SrGeS2 (space group R-3m) by GW (G₀W₀@PBE) → calculated direct band gap 2.308 eV
zincblende BAs by AFQMC → cohesive energy of the solid 4.626 eV/atom
zincblende MgSe by PBEsol → relative energy E_rel vs. the NiAs-type polymorph 41.32 meV per atom
K₂HfH₆ (space group P6̄2m, hexagonal) by rSCAN → effective mass of electrons 1.46 m_0
Rh2CdIn (space group P4/mmm) by HSE06 → ΔE_f -0.50 eV/atom
Be2SSe (space group P-4m2), at 2 GPa by HSE06 → calculated band-gap energy 3.34 eV
Au₂AgZn (space group R3̄m, rhombohedral) by PBEsol → elastic stiffness coefficient c13 114.0 GPa, elastic stiffness coefficient c33 215.8 GPa, elastic stiffness coefficient c44 31.38 GPa, ħω_p (directional average) 8.130 eV, ω_p (basal plane) 7.897 eV, bare c-axis plasma frequency ω_p,c 8.579 eV
CsNaSe (space group P4/nmm) by TM → cell volume per atom 32.8 Å^3/atom; vs experimental value: volume = 33.56 Å³/atom (diffraction)
SrCaBiBr (space group R3m) by r2SCAN → cell volume per atom 35.6 Å^3/atom
RbBrF₆ (space group R3̄m, rhombohedral), +3% equibiaxial strain in (101̄0), other strain components zero by PBEsol → E(ε) − E(0) 2.610 meV per atom, average in-plane stress (σ_xx + σ_yy)/2 (tensile > 0) 0.738 GPa
BaGa₂Se₂Te₂ (space group Cccm, orthorhombic) by r2SCAN (remark: without LO-TO splitting) → top zone-centre optical mode 263 1/cm
In₅AlP₅As (space group P3m1, trigonal) by PBEsol → cell volume per atom 25.0 Å^3/atom
CsRb₃S₂ (space group P4̄m2, tetragonal) by HSE06 → ΔE_f -1.09 eV/atom
CaInAlGe₂ (space group P3m1, trigonal) by r2SCAN → DOS near E_F (about ±0.2 eV) 0.084 states/eV per atom
Al2CO (space group R-3m) by PBEsol → directional harmonic mean hole mass ⟨1/m_h*⟩⁻¹ 0.619 m_0, G_VRH 128.7 GPa, isotropic Young's modulus in the Voigt–Reuss–Hill (VRH) scheme 316.4 GPa, elastic stiffness coefficient c11 387.8 GPa, elastic stiffness coefficient c12 115.9 GPa
SrCaTi₂N₄ (space group P4mm, tetragonal) by rSCAN → calculated band-gap energy 1.18 eV
SrZn₂O₃ (space group Immm, orthorhombic) by SevenNet-0 (machine-learned potential) → min. optical phonon freq. at Γ (imag. as negative) 92.70 1/cm
IrAl₃ (space group Pm3̄n, cubic) by TM → DOS near E_F (about ±0.2 eV) 0.179 states/eV per atom
SnSTe (space group C2/m), +1.6% biaxial strain in the (100) plane, other dimensions held by rev-vdW-DF2 → calculated band-gap energy 0.00 eV
MgZn2O3 (space group I-4m2), at 8 GPa by PET-OMat-S (machine-learned potential) → average κ_L at room temperature 33.76 W/(m K), in-plane (⊥ c) lattice thermal conductivity at room temperature 37.91 W/(m K), Tr(κ_L)/3 at room temperature with zero isotopic mass variance 36.78 W/(m K)
Cd₃AsBr₃ (space group Pm, monoclinic) by OFR2 → calculated band-gap energy 1.02 eV
Cs2PtF4Cl2 (space group I4/mmm), +2% uniaxial strain along [001] by r2SCAN → static k value 6.1
YCo₂SiP (space group I4mm, tetragonal) by r²SCAN+rVV10 → magnetic moment 0.26 μB/atom
Na2SnCd2Te4 (space group C2/m) by PET-OMat-S (machine-learned potential) (remark: without LO-TO splitting) → top zone-centre optical mode 158 1/cm